Computed values

crystal, space group, case, experiment, method, remark, result
Hf3NbO8, Amm2, -, -, GGA-PBE, -, density 9.294 g/cm³; mean distance to the nearest neighbour 2.054 Å; lattice constant a 3.596 Å; lattice constant b 7.191 Å; lattice constant c 10.45 Å; mean distance from the Nb site to its 4 nearest neighbours 2.037 Å
LiSbF₄, R3̄m, -, -, GGA-PBE, -, calculated band gap 3.5 eV
VN, Fm3̄m, -, volume 8.79 Å³/atom (diffraction), GGA-PBE, -, volume 9 Å³ per atom
La₂YAlO₆, P4/mmm, -, -, AM05, doubtful: it includes the strain energy of another functional's geometry, formation energy -3.0 eV per atom
Si₄GeC₂Sn, Pm, (100) in-plane biaxial strain of +3%, -, GFN1-xTB (tight binding), -, volume 17 Å³ per atom
Fe₂P, P4/nmm, -, "Fe2P (P-62m): ordered moment 1.7 μB (single crystal, for Fe, 77 K, polarized neutron diffraction at liquid-nitrogen temperature)", GGA-PBE, -, density of states within about 0.2 eV of the Fermi level 0.939 states/eV per atom; spin polarisation near the Fermi level -60.92 %; largest spin moment on one atom 1.766 μB
TiTaSi2, P-6m2, -3.6% biaxial strain in the (010) plane, -, DFT-LDA, -, density of states within about 0.2 eV of the Fermi level 0.582 states/eV per atom; mean Fermi velocity 5.001 10⁵ m/s
WMoS2Te2, -, "sheet, +4.8% biaxial strain in its plane", -, GGA-PBEsol, -, ionization potential 5.2 eV
Sn₂GeSi₅, Cm, -, -, GGA-PBE, -, lowest optical phonon at the zone centre (negative if imaginary) 64.89 cm⁻¹
InGaAl₂P₄, Pm, "[001], [100] shear strain component = +6.75%", -, PBE0@PBE, -, calculated smallest direct gap 2.821 eV
B6O, R-3m, "-4.5% uniaxial strain along [0001], other dimensions held", -, GGA-PBEsol, doubtful, hole mass (harmonic mean over directions) 0.500 m_e
In2SeS, -, sheet, -, r2SCAN meta-GGA, doubtful, electron affinity 4.3 eV
LiCoCrF6, P-31c, -, -, PBE+U, -, largest spin moment on one atom 2.940 μB
HfZrNi₂Si₄, Pm, -, -, GGA-PBE, -, formation energy -0.6 eV per atom
corundum-type In₂O₃, -, -, "band gap 3.0 eV (corundum type, approximate)", HSE06@PBE, -, calculated band gap 2.4 eV
Ga₂TeS, R3̄m, -, -, GGA-PBEsol, -, elastic constant C13 51.29 GPa; elastic constant C33 83.63 GPa; elastic constant C44 24.10 GPa; Poisson's ratio (Hill average) 0.352; longitudinal speed of sound in a polycrystal 3.958 km/s; transverse speed of sound in a polycrystal 1.890 km/s
Zr₄TiN₅, R3̄m, -, -, GGA-PBEsol, -, formation energy -1.9 eV per atom
LaScO3, P3m1, at 8 GPa, LaScO3 (Pnma) at ambient pressure: band gap 6.0 eV (onset of optical conductivity), GW (G0W0@PBE), -, calculated band gap 5.5 eV
Zr₄Co₇Ge₆, Im3̄m, (001) in-plane biaxial strain of +1.6%, -, GGA-PBEsol, -, volume 14 Å³ per atom
InAlO₃, R32, (101̄0) in-plane biaxial strain of -2%, -, PET-MAD-S 1.6 (machine-learned potential), -, "energy relative to the unstrained cell 9.119 meV/atom; mean in-plane stress, positive in tension -7.160 GPa"
In₃GaSbAs₃, Pm, -2.25% biaxial (001) strain at constant perpendicular cell length, -, GGA-PBE, -, "energy relative to the unstrained cell 11.13 meV/atom; mean in-plane stress, positive in tension -2.768 GPa"
HfWTi₂O₈, Cmm2, -, -, SCAN, -, net magnetic moment 0.2 μB per atom
In₂AlGaO₆, Cm, (100) in-plane biaxial strain of -1.5%, -, r2SCAN meta-GGA, -, calculated band gap 2.9 eV
Co6PAs3, Cmc21, -, -, GGA-PBE, -, lattice constant a 3.478 Å; lattice constant b 11.89 Å; lattice constant c 11.91 Å
NiAs-type VP, P6₃/mmc, -, "density 5 g/cm³ (specific gravity), a = 3.18, c = 6.22 Å (NiAs type)", GGA-PBEsol, -, density 5.233 g/cm³; mean distance to the nearest neighbour 2.376 Å; lattice constant a 3.095 Å; lattice constant c 6.268 Å; mean distance from the P site to its 6 nearest neighbours 2.377 Å
MgSe, P6₃mc, -, "MgSe (zinc blende, F-43m): band gap 4.05 eV (300 K)", HSE06@PBE, -, calculated smallest direct gap 3.416 eV
wurtzite CdS, P63mc, "+1.6% biaxial strain in the (0001) plane, other dimensions held", -, GGA-PBE, -, mean distance to the nearest neighbour 2.596 Å; shortest distance from Cd to its first shell of neighbours 2.596 Å; longest distance from Cd to its first shell of neighbours 2.597 Å
MnCoNiGe, F4̄3m, -, -, GGA-PBE, without LO-TO splitting, highest zone-center phonon frequency 251 cm⁻¹
Pb₂ScVO₆, Amm2, -, -, GGA-PBEsol, -, formation energy -2.2 eV per atom
IrNiCuAl₃, Cmcm, -, -, r2SCAN+rVV10, -, formation energy -0.5 eV per atom
Al₇As₆Sb, R3m, -, -, GGA-PBEsol, -, density 3.805 g/cm³; mean distance to the nearest neighbour 2.468 Å; lattice constant a 4.062 Å; lattice constant c 69.66 Å; mean distance from the Al site to its 4 nearest neighbours 2.489 Å
K₁₀N₃I, P6̄m2, -, -, PW91, -, elastic constant C44 3.81 GPa